r²SCAN gives AlRhO3 (P63/mmc) an enthalpy of formation of -2.08 eV atom⁻¹.

Boltzmann equation in r2SCAN gives calcite-type scandium orthoborate (R-3c) a r2SCAN BTE coherent share of κ_lat at 300 K of 2.30 %, a ratio of largest to smallest principal lattice thermal conductivity at 300 K from the phonon Boltzmann equation at the r²SCAN level of 1.07, a lowest directional κL at 300 K (r2SCAN) of 17.16 W/m-K, a mean relative phonon linewidth at 300 K (BTE, r2SCAN) of 1.09 % and an orientation-averaged phonon thermal conductivity at 300 K from r²SCAN Boltzmann transport calculations of 17.94 W/m-K. Measurements on it find a thermal conductivity of 23 W/(m K) (along c, 300 K, absolute steady-state longitudinal heat flow).